DFT results

SnSi5C6 (P3m1, no. 156), (10-10)-plane biaxial strain: -0.75%
functional: r²SCAN
unit cell dimension c: 15.47 Å
ρ: 4.131 g/cm3
nearest-neighbor distance averaged over all atoms: 1.887 Å
minimum first-shell distance around Si: 1.829 Å
maximum first-shell bond length around silicon: 1.926 Å
(10-10) out-of-plane strain: 0.266 %

Tl6TeO6 (R-3, no. 148), under uniaxial strain of +1.5% in the [1-100] direction
functional: GGA-PBE
unit cell dimension c: 11.16 Å
ρ: 7.855 g/cm3
nearest-neighbor distance averaged over all atoms: 2.177 Å
minimum first-shell distance around O: 1.974 Å
maximum first-shell bond length around oxygen: 1.978 Å
mean transverse strain ε_trans: -0.615 %

GaAlSc4N6 (P4/nmm, no. 129), (100)-plane biaxial strain: -0.75%
functional: GGA-PBEsol
unit cell dimension c: 25.94 Å
ρ: 4.785 g/cm3
nearest-neighbor distance averaged over all atoms: 2.108 Å
minimum first-shell distance around Sc: 2.096 Å
maximum first-shell bond length around scandium: 2.288 Å
(100) out-of-plane strain: 0.360 %

In3Cd2RhCe (P-4m2, no. 115), (100)-plane biaxial strain: +3%
functional: GGA-PBEsol
unit cell dimension c: 7.659 Å
ρ: 8.260 g/cm3
nearest-neighbor distance averaged over all atoms: 2.873 Å
minimum first-shell distance around Rh: 2.683 Å
maximum first-shell bond length around rhodium: 2.819 Å
(100) out-of-plane strain: -2.161 %

NiCo2Fe3 (P4/mmm, no. 123), (100)-plane biaxial strain: +1%
functional: GGA-PBE
unit cell dimension c: 8.445 Å
ρ: 8.184 g/cm3
nearest-neighbor distance averaged over all atoms: 2.468 Å
minimum first-shell distance around Ni: 2.476 Å
maximum first-shell bond length around nickel: 2.912 Å
(100) out-of-plane strain: -1.548 %

MoWPb2O8 (I-4, no. 82), (100)-plane biaxial strain: +3%
functional: GGA-PBE
unit cell dimension c: 12.64 Å
ρ: 7.090 g/cm3
nearest-neighbor distance averaged over all atoms: 1.931 Å
minimum first-shell distance around W: 1.800 Å
maximum first-shell bond length around tungsten: 1.817 Å
(100) out-of-plane strain: -3.144 %
experimental value: unstrained PbMo0.5W0.5O4 (alloy, tungstenian wulfenite (chillagite), I41/a): density = 7.5 g/cm³ (single crystal, natural mineral, specific gravity, W:Mo about 1:1)

Hf2TiVN4 (P4mm), -3.6% uniaxial strain along [100]
functional: r²SCAN
unit cell dimension c: 8.826 Å
ρ: 10.27 g/cm3
nearest-neighbor distance averaged over all atoms: 2.076 Å
minimum first-shell distance around Ti: 1.985 Å
maximum first-shell bond length around titanium: 2.375 Å
mean transverse strain ε_trans: 0.984 %

HfZrO4 (P-4m2), -1.2% biaxial strain in the (100) plane
functional: GGA-PBE
unit cell dimension c: 5.199 Å
ρ: 8.222 g/cm3
nearest-neighbor distance averaged over all atoms: 2.068 Å
minimum first-shell distance around Hf: 2.058 Å
maximum first-shell bond length around hafnium: 2.077 Å
(100) out-of-plane strain: 0.963 %

Li2GeTeO6 (R3, no. 146), (11-20)-plane biaxial strain: -1%
functional: GGA-PBE
unit cell dimension c: 13.11 Å
ρ: 5.337 g/cm3
nearest-neighbor distance averaged over all atoms: 1.918 Å
minimum first-shell distance around Ge: 1.879 Å
maximum first-shell bond length around germanium: 1.977 Å
(11-20) out-of-plane strain: 0.548 %
experimental value: unstrained Li2GeTeO6 (R3): a = 4.996, c = 14.335 Å (single crystal, 273 K, single-crystal X-ray diffraction)

L10 CuNi (P4/mmm, no. 123), (100)-plane biaxial strain: +4.5%
functional: GGA-PBE
unit cell dimension c: 3.769 Å
ρ: 8.460 g/cm3
nearest-neighbor distance averaged over all atoms: 2.433 Å
minimum first-shell distance around Ni: 2.433 Å
maximum first-shell bond length around nickel: 2.617 Å

Cu10HfSr (P6/mmm, no. 191), (10-10)-plane biaxial strain: -1.5%
functional: GGA-PBEsol
unit cell dimension c: 7.937 Å
ρ: 8.953 g/cm3
nearest-neighbor distance averaged over all atoms: 2.489 Å
minimum first-shell distance around Hf: 2.823 Å
maximum first-shell bond length around hafnium: 3.156 Å

TiMo5 (P4/mmm), +2% uniaxial strain along [100]
functional: GGA-PBE
unit cell dimension c: 9.465 Å
ρ: 9.152 g/cm3
nearest-neighbor distance averaged over all atoms: 2.735 Å
minimum first-shell distance around Mo: 2.722 Å
maximum first-shell bond length around molybdenum: 2.768 Å
mean transverse strain ε_trans: -0.550 %

SnTiPb2O6 (I4mm, no. 107), under uniaxial strain of +1% in the [100] direction
functional: GGA-PBEsol
unit cell dimension c: 8.053 Å
ρ: 8.656 g/cm3
nearest-neighbor distance averaged over all atoms: 2.079 Å
minimum first-shell distance around Ti: 1.875 Å
maximum first-shell bond length around titanium: 2.034 Å
mean transverse strain ε_trans: -0.294 %

AgHf2 (I4/mmm, no. 139)
functional: DFT-LDA
remark: doubtful
unit cell dimension c: 11.69 Å

Hf2GeSiO8 (I-4), +3% uniaxial strain along [100]
functional: GGA-PBEsol
unit cell dimension c: 10.36 Å
ρ: 8.038 g/cm3
nearest-neighbor distance averaged over all atoms: 1.795 Å
minimum first-shell distance around Hf: 2.106 Å
maximum first-shell bond length around hafnium: 2.314 Å
mean transverse strain ε_trans: -0.924 %

NiAs-type MnSb (P63/mmc), spins alternating (0001) planes
functional: GGA-PBE
remark: doubtful
unit cell dimension c: 5.662 Å
experimental value: MnSb (P63/mmc): a = 4.141, c = 5.782 Å (powder XRD)

CdSnO2 (P4mm, no. 99)
functional: rVV10
remark: doubtful
unit cell dimension c: 4.401 Å

Ga2MgGeN4 (I-4, no. 82), (110)-plane biaxial strain: +3%
functional: GGA-PBEsol
unit cell dimension c: 9.371 Å
ρ: 5.033 g/cm3
nearest-neighbor distance averaged over all atoms: 1.940 Å
minimum first-shell distance around Mg: 2.068 Å
maximum first-shell bond length around magnesium: 2.095 Å
(110) out-of-plane strain: -1.464 %

Pb4SnSSe4 (I4mm, no. 107), under uniaxial strain of -0.5% in the [100] direction
functional: rev-vdW-DF2
unit cell dimension c: 30.50 Å
ρ: 7.587 g/cm3
nearest-neighbor distance averaged over all atoms: 3.016 Å
minimum first-shell distance around Pb: 2.964 Å
maximum first-shell bond length around lead: 3.161 Å
mean transverse strain ε_trans: 0.163 %

Mg3FeS8 (R-3, no. 148), (11-20)-plane biaxial strain: -3%
functional: GGA-PBEsol
unit cell dimension c: 9.898 Å
ρ: 3.295 g/cm3
nearest-neighbor distance averaged over all atoms: 2.213 Å
minimum first-shell distance around Fe: 2.241 Å
maximum first-shell bond length around iron: 2.294 Å
(11-20) out-of-plane strain: 2.318 %

TaBiTe4 (P-6m2, no. 187), under uniaxial strain of -1.5% in the [11-20] direction
functional: rev-vdW-DF2
unit cell dimension c: 14.74 Å
ρ: 8.368 g/cm3
nearest-neighbor distance averaged over all atoms: 2.974 Å
minimum first-shell distance around Bi: 3.134 Å
maximum first-shell bond length around bismuth: 3.147 Å
mean transverse strain ε_trans: 0.384 %

SnIn4Ag2 (I4mm, no. 107), (100)-plane biaxial strain: +1.6%
functional: GGA-PBEsol
unit cell dimension c: 31.47 Å
ρ: 8.160 g/cm3
nearest-neighbor distance averaged over all atoms: 3.009 Å
minimum first-shell distance around Ag: 2.848 Å
maximum first-shell bond length around silver: 3.633 Å
(100) out-of-plane strain: -1.879 %

palladium(II) selenide (P42/m, no. 84), under uniaxial strain of -1.2% in the [110] direction
functional: GGA-PBEsol
unit cell dimension c: 6.938 Å
ρ: 7.920 g/cm3
nearest-neighbor distance averaged over all atoms: 2.432 Å
minimum first-shell distance around Se: 2.423 Å
maximum first-shell bond length around selenium: 2.453 Å
mean transverse strain ε_trans: 0.469 %
experimental value: unstrained PdSe (P42/m): density = 7.8 g/cm³; unstrained PdSe (tetragonal, P42/m): a = 6.72, c = 6.9 Å

GaCu2N2I (I-4m2, no. 119)
functional: GGA-PBE
remark: doubtful
unit cell dimension c: 11.14 Å

VTaN2 (P-6m2, no. 187), (10-10)-plane biaxial strain: +1.2%
functional: GGA-PBE
unit cell dimension c: 5.611 Å
ρ: 10.73 g/cm3
nearest-neighbor distance averaged over all atoms: 2.140 Å
minimum first-shell distance around Ta: 2.215 Å
maximum first-shell bond length around tantalum: 2.229 Å
(10-10) out-of-plane strain: -0.612 %

beta-tin selenide
functional: rev-vdW-DF2
remark: doubtful
unit cell dimension c: 4.273 Å

AuBr (P42/ncm), -1.5% uniaxial strain along [100]
functional: PBE+D3(BJ)
unit cell dimension c: 12.46 Å
ρ: 8.472 g/cm3
nearest-neighbor distance averaged over all atoms: 2.494 Å
minimum first-shell distance around Br: 2.494 Å
maximum first-shell bond length around bromine: 2.494 Å
mean transverse strain ε_trans: 0.590 %
experimental value: unstrained AuBr (P42/ncm): a = 4.296, c = 12.146 Å (diffraction); unstrained AuBr (tetragonal): density = 8.2 g/cm³ (298 K)

MoHfN2 (P-6m2, no. 187), (10-10)-plane biaxial strain: +1.6%
functional: GGA-PBEsol
unit cell dimension c: 5.858 Å
ρ: 11.48 g/cm3
nearest-neighbor distance averaged over all atoms: 2.191 Å
minimum first-shell distance around Mo: 2.153 Å
maximum first-shell bond length around molybdenum: 2.173 Å
(10-10) out-of-plane strain: -1.044 %

SnSb2Se2Te2 (R3m, no. 160), under uniaxial strain of +2% in the [1-100] direction
functional: rev-vdW-DF2
unit cell dimension c: 39.85 Å
ρ: 6.147 g/cm3
nearest-neighbor distance averaged over all atoms: 2.937 Å
minimum first-shell distance around Se: 2.840 Å
maximum first-shell bond length around selenium: 3.246 Å
mean transverse strain ε_trans: -0.664 %

ZrTiBa2O6 (P4/mmm, no. 123), under uniaxial strain of -2% in the [100] direction
functional: r²SCAN
unit cell dimension c: 4.145 Å
ρ: 6.205 g/cm3
nearest-neighbor distance averaged over all atoms: 2.169 Å
minimum first-shell distance around Ti: 1.962 Å
maximum first-shell bond length around titanium: 2.072 Å
mean transverse strain ε_trans: 0.498 %

KPCO (R3m, no. 160)
functional: GGA-PBEsol
remark: doubtful
unit cell dimension c: 15.96 Å

Ti2PbSiO6 (P4mm, no. 99)
functional: r²SCAN
remark: doubtful
unit cell dimension c: 4.907 Å
mean distance between the silicon site and the 4 closest atoms: 1.930 Å